Calculated properties

According to r2SCAN+U, monoclinic Tl4Ti3F13 (thallium titanium fluoride) (C2, no. 5) has a D_calc of 5.90 g/cm³ and an energy relative to competing phases of 34 meV atom⁻¹.
At the r2SCAN+U level, Na2Co5O10 (P1) shows a net magnetic moment μ of 0.06 μB per atom.
At the vdW-DF-cx level, cubic BN (boron nitride) (F-43m, no. 216) shows a ΔEf of -1.36 eV atom⁻¹. Experimentally, it has a formation enthalpy of -266.9 kJ/mol (powder, 298.15 K, fluorine bomb calorimetry).
At the r2SCAN+rVV10 level, trigonal LiMo2S4F (P3m1, no. 156) shows a D_calc of 4.46 g/cm³, an energy relative to competing phases of 43 meV atom⁻¹ and a cohesive energy of 4.85 eV atom⁻¹.
According to DFT-PBE, TiReB (Cmcm) has a D_calc of 11.46 g/cm³, an energy relative to competing phases of 9 meV atom⁻¹, a cohesive energy of 7.16 eV atom⁻¹ and a density of states at the Fermi energy of 0.32 per eV per atom.
According to DFT-PBEsol, AgCuS (Pnma) has an atomic volume of 17.0 Å³/atom. As measured, AgCuS (Pmc21) has a volume of 17.63 Å³/atom (120 K, diffraction).
According to hybrid DFT (HSE06), tetragonal CsNbO3 (cesium niobate) (P4mm, no. 99) has a calculated Eg of 3.03 eV.
According to r2SCAN+U, tetragonal Co2VO4 (cobalt vanadium oxide) (I41/amd, no. 141) has a μ0M of 0.79 T and an energetic preference for ferromagnetism over the lowest-lying alternative ordering of 8 meV per magnetic atom. In the lab, Co2VO4 (spinel, Fd-3m) shows a saturation moment per atom of 0.03 μB (4.2 K).
According to DFT (r2SCAN), Na6UMg2P (Pmmn) has a D_calc of 2.29 g/cm³, an energy relative to competing phases of 108 meV atom⁻¹, a cohesive energy of 2.03 eV atom⁻¹ and a density of states at the Fermi energy of 0.53 per eV per atom.
At the DFT (r2SCAN) level, trigonal Rb2Bi2SnS6 (rubidium bismuth tin sulfide) (P-3, no. 147) shows a ΔEf of -0.79 eV atom⁻¹.
At the DFT (r2SCAN) level, orthorhombic SrCaCu intermetallic (Pnma, no. 62) shows a ΔEf of 0.01 eV atom⁻¹.
At the DFT (r2SCAN) level, SrCaTiO4 (Cmcm) shows a D_calc of 3.73 g/cm³ and a cohesive energy of 6.16 eV atom⁻¹.
At the DFT (r2SCAN) level, LuCo4B (P6/mmm) shows an atomic volume of 12.0 Å³/atom.
According to DFT (r2SCAN), tetragonal BaZnO2 (barium zincate) (P4/mmm, no. 123) has a net magnetic moment μ of 0.00 μB per atom.
At the DFT (r2SCAN) level, hexagonal YFe2Co3 intermetallic (P6/mmm, no. 191) shows an energy difference ΔE = E(AFM) − E(FM) with both states in the same structure of 161.7 meV per magnetic atom, a change in E_AFM − EFM per 1% volume expansion of -0.67 meV per magnetic atom and a moment magnitude with parallel spin alignment relative to that with antiparallel alignment of 1.06.
At the r2SCAN+rVV10 level, rhombohedral Cr5O12Cl3 (R3, no. 146) (remark: the magnetic order is undecided) shows a largest atom-resolved magnetic moment of 1.96 μB, a μ0M of 0.10 T and an energetic preference for ferromagnetism over the lowest-lying alternative ordering of 0.0 meV per magnetic atom.
At the DFT-PBE level, Mg2FeTiO6 (R3) shows a largest atom-resolved magnetic moment of 1.57 μB, a μ0M of 0.23 T and an energetic preference for ferromagnetism over the lowest-lying alternative ordering of 0.0 meV per magnetic atom.
According to DFT (r2SCAN), rhombohedral ordered Ba0.45Sr0.55O (R-3m, no. 166) has a D_calc of 5.52 g/cm³, an energy relative to competing phases of 23 meV atom⁻¹ and a cohesive energy of 5.23 eV atom⁻¹.
At the DFT (r2SCAN) level, tetragonal Zr2MnGe2 (zirconium manganese germanide) (P4/mbm, no. 127) shows an atomic volume of 18.0 Å³/atom.
According to DFT (r2SCAN), orthorhombic V2BeB (vanadium beryllium boride) (Amm2, no. 38) has an atomic volume of 9.7 Å³/atom.
At the r2SCAN+rVV10, from the elastic constants level, trigonal CuMnSeI (P3m1, no. 156) shows a longitudinal sound velocity vl (polycrystalline average) of 2.75 km/s, a polycrystalline shear wave velocity vs of 1.42 km/s and an elastic Debye temperature of 155 K.
At the r2SCAN+D4 level, rhombohedral arsenic telluride shows an atomic volume of 28.5 Å³/atom. Experimentally, As2Te3 (C2/m) has a volume of 28.45 Å³/atom (diffraction).
According to DFT-PBE, orthorhombic La2O2(CO3) (lanthanum oxycarbonate) (Cmcm, no. 63) has a D_calc of 5.25 g/cm³ and a cohesive energy of 6.80 eV atom⁻¹.
At the r2SCAN+U+rVV10 level, cubic CsMnF3 (Pm-3m) shows a D_calc of 5.08 g/cm³ and an energy relative to competing phases of -20 meV atom⁻¹.
According to DFT (r2SCAN), Ba2YbCu4O8 (Cmmm) has a largest atom-resolved magnetic moment of 0.87 μB, a μ0M of 0.00 T, an absolute DOS spin polarization at EF of 0.0 % and an energetic preference for ferromagnetism over the lowest-lying alternative ordering of -26 meV per magnetic atom.
At the DFT (r2SCAN) level, CuPtO2 (I4122) shows a D_calc of 10.22 g/cm³, an energy relative to competing phases of -31 meV atom⁻¹ and a cohesive energy of 4.48 eV atom⁻¹.
At the hybrid DFT (HSE06) level, LiMn4GaSe6 (P63) shows a calculated Eg of 2.68 eV.
According to r2SCAN+U, orthorhombic Mn2TiO4 (manganese orthotitanate) (Fddd, no. 70) has an atomic volume of 12.4 Å³/atom. As measured, Mn2TiO4 (Fd-3m) has a volume of 11.67 Å³/atom (diffraction).
According to DFT (r2SCAN), tetragonal CeCo2B2C (I4/mmm, no. 139) has a D_calc of 7.45 g/cm³, an energy relative to competing phases of 6 meV atom⁻¹, a cohesive energy of 5.98 eV atom⁻¹ and a density of states at the Fermi energy of 0.31 per eV per atom.
According to DFT (r2SCAN), tetragonal La2InGe2 (lanthanum indium germanide) (P4/mbm, no. 127) has a D_calc of 6.77 g/cm³, an energy relative to competing phases of -42 meV atom⁻¹ and a density of states at the Fermi energy of 0.49 per eV per atom.
According to DFT-PBEsol, cubic CeNH (F-43m, no. 216) has a net magnetic moment μ of 0.00 μB per atom.
According to hybrid DFT (HSE06), WMoO6 (R3m) has a calculated smallest direct gap of 3.48 eV and a D_calc of 5.58 g/cm³.